First-principles data

According to DFT (r2SCAN), Ba2IrGa in Pnma, no. 62 has a cell volume per atom of 31.8 Å³ per atom.

According to DFT (r2SCAN), double perovskite Nd2ZnTiO6 has a cell volume per atom of 12.1 Å³ per atom.

At the DFT (r2SCAN) level, Rb2GeTeO6 in P-31c, no. 163 shows a cell volume per atom of 15.4 Å³ per atom.

According to hybrid DFT (HSE06), RbPbSnTe2Cl in Pmn21, no. 31 has a cell volume per atom of 35.2 Å³ per atom.

At the r2SCAN+rVV10 level, BaAgSb in P63/mmc shows a cell volume per atom of 31.2 Å³ per atom. As measured, it has a volume of 30.99 Å³/atom (diffraction).

At the DFT (r2SCAN) level, LaLuCu2 in Fm-3m shows a cell volume per atom of 21.8 Å³ per atom.

At the DFT (r2SCAN) level, Li2TiTeO6 in Pnn2, no. 34 shows a cell volume per atom of 10.4 Å³ per atom.

According to r2SCAN+rVV10, CsCu2AuS2 in C2/m has a cell volume per atom of 26.7 Å³ per atom.

At the DFT (PBE) level, LaCoCu in P-6m2 shows a cell volume per atom of 20.1 Å³ per atom.

At the r2SCAN+U level, CaFeO3 in R-3c, no. 167 shows a cell volume per atom of 10.7 Å³ per atom.

At the DFT (r2SCAN) level, D1a MoNi4 shows a cell volume per atom of 11.3 Å³ per atom. When it is measured, the volume is 11.66 Å³/atom (diffraction).

According to DFT (r2SCAN), RbHS in Pnma, no. 62 has a cell volume per atom of 26.5 Å³ per atom.

At the DFT (r2SCAN) level, Ca2YO2(PO4) in Cmc21, no. 36 shows a cell volume per atom of 13.4 Å³ per atom.

According to DFT (PBEsol), Hf2NbMo2C4 in C2/m, no. 12 has a cell volume per atom of 12.2 Å³ per atom.

According to r2SCAN+rVV10, VRh in Cmmm, no. 65 has a cell volume per atom of 13.3 Å³ per atom. As measured, VRh (P4/mmm) has a volume of 13.58 Å³/atom (diffraction).

According to DFT (r2SCAN), Pd2CuAg5 in I4mm (no spin) has a cell volume per atom of 15.9 Å³ per atom.

According to DFT (r2SCAN), HfNiGa2 in I4mm, no. 107 has a cell volume per atom of 15.0 Å³ per atom. In experiments on it, the volume is 15.16 Å³/atom (diffraction).

According to DFT (r2SCAN), Pt5PbP in P4/mmm, no. 123 has a cell volume per atom of 16.5 Å³ per atom.

At the DFT (r2SCAN) level, BaSrCu4O4 in I-4m2 shows a cell volume per atom of 15.6 Å³ per atom.

According to r2SCAN+rVV10, CuAl5Se8 in F-43m, no. 216 has a cell volume per atom of 20.7 Å³ per atom.

According to DFT (r2SCAN), cubic ReO3 in Pm-3m has a cell volume per atom of 13.1 Å³ per atom. Measurements on it find a volume of 13.02 Å³/atom (diffraction).

At the DFT (PBE) level, LaIr in Fm-3m, no. 225 shows a cell volume per atom of 25.9 Å³ per atom.

According to r2SCAN+rVV10, CuZn2AlTe4 in Pnma, no. 62 has a cell volume per atom of 27.9 Å³ per atom.

According to DFT (PBEsol), Ag2MgBr4 in Fd-3m, no. 227 has a cell volume per atom of 26.6 Å³ per atom.

According to DFT (r2SCAN), ScCuPb in P63mc, no. 186 has a cell volume per atom of 20.0 Å³ per atom.

According to DFT (r2SCAN), CuSe in P-6m2, no. 187 has a cell volume per atom of 19.9 Å³ per atom. In experiments on CuSe (P63/mmc), the volume is 19.31 Å³/atom (diffraction).

According to DFT (r2SCAN), BaCa(OCN)4 in I-4 has a cell volume per atom of 17.1 Å³ per atom.

According to DFT (r2SCAN), Li2PdO3 in C2/m, no. 12 has a cell volume per atom of 9.0 Å³ per atom.

At the DFT (PBE) level, CsFe2P2 in I4/mmm shows a cell volume per atom of 20.8 Å³ per atom.

At the r2SCAN+D4 level, rhombohedral YOF in R-3m shows a cell volume per atom of 13.0 Å³ per atom. Experiment gives it a volume of 13.10 Å³/atom (diffraction).

According to DFT (PBE), BaRhGa in P4/nmm, no. 129 has a cell volume per atom of 27.7 Å³ per atom.

At the DFT (r2SCAN) level, PtB in Cmcm, no. 63 shows a cell volume per atom of 10.8 Å³ per atom. In the lab, PtB (P63/mmc) shows a volume of 9.91 Å³/atom (diffraction).